First-principles data

compound & space group & experiment & theory & volume [Å³ per atom] \\
\hline
CaV2O4 & P21/c & CaV2O4 (Pnma): volume = 10.54 Å³/atom (diffraction) & r2SCAN+U & 10.6 \\
LiAlO$_2$ & Pmmn & LiAlO2 (P41212): volume = 10.43 Å³/atom (345 K, diffraction) & r²SCAN & 8.0 \\
Rb$_2$Te & I4$_1$/amd & - & r2SCAN+rVV10 & 71.8 \\
K$_4$CuF$_6$ & P-1 & - & r²SCAN & 17.4 \\
ErPt$_2$In & P6$_3$/mmc & - & r²SCAN & 19.8 \\
Rb$_2$O$_3$(ClO$_4$) & Amm2 & - & r²SCAN & 17.2 \\
MoN & R-3m & MoN (P63mc): volume = 10.01 Å³/atom (diffraction) & r²SCAN & 10.0 \\
Au20Te3S7 & P1 & - & HSEsol & 26.4 \\
K$_2$MgSiS$_4$ & I-42m & - & r2SCAN+rVV10 & 22.9 \\
Li$_4$NiSbO$_6$ & C2 & - & r2SCAN+U & 9.0 \\
MgMnH3 & Pm-3m & - & r²SCAN & 7.2 \\
La$_2$Co$_{15}$Ni$_2$ & R-3m & - & r²SCAN & 13.2 \\
CoRh$_2$Ir$_2$ & I4/mmm & - & r²SCAN & 13.4 \\
Li$_7$TlBi$_2$Te & I4mm & - & r²SCAN & 21.9 \\
BaLa$_2$O$_4$ & Fd-3m & - & HSE & 20.5 \\
RbYZnTe3 & Cmcm & - & GGA-PBE & 35.8 \\
LuSc$_3$O$_6$ & C2/c & - & GGA-PBE & 13.4 \\
KCo$_2$Se$_2$ & I4/mmm & - & r²SCAN & 19.4 \\
HfMoSi & P-62m & - & r²SCAN & 16.4 \\
AgInS$_2$ & Cm & AgInS2 (R-3m): volume = 19.76 Å³/atom (diffraction) & GGA-PBE & 51.4 \\
NaCrTiO$_4$ & P2/m & - & r²SCAN & 11.8 \\
Zn$_2$HfS$_4$ & P-3m1 & - & r2SCAN+rVV10 & 21.3 \\
FeVO$_4$ & P-43m & FeVO4 (Cmcm): volume = 11.86 Å³/atom (diffraction) & r2SCAN+U & 11.9 \\
LiCuGe & Cmcm & - & GGA-PBEsol & 13.9 \\